Crystal	Symmetry	System	Functional	Result	lab value
gamma-Si3N4	-	-	hybrid DFT (HSE06)	computed min. direct gap 4.705 eV	band gap 5.05 eV (γ, spinel)
C15 ZrV2	Fd-3m	-1.2% biaxial strain in the (001) plane	DFT-PBEsol	V/N 15.8 Å³ per atom	unstrained ZrV2 (Fd-3m): volume 17.09 Å³/atom (diffraction)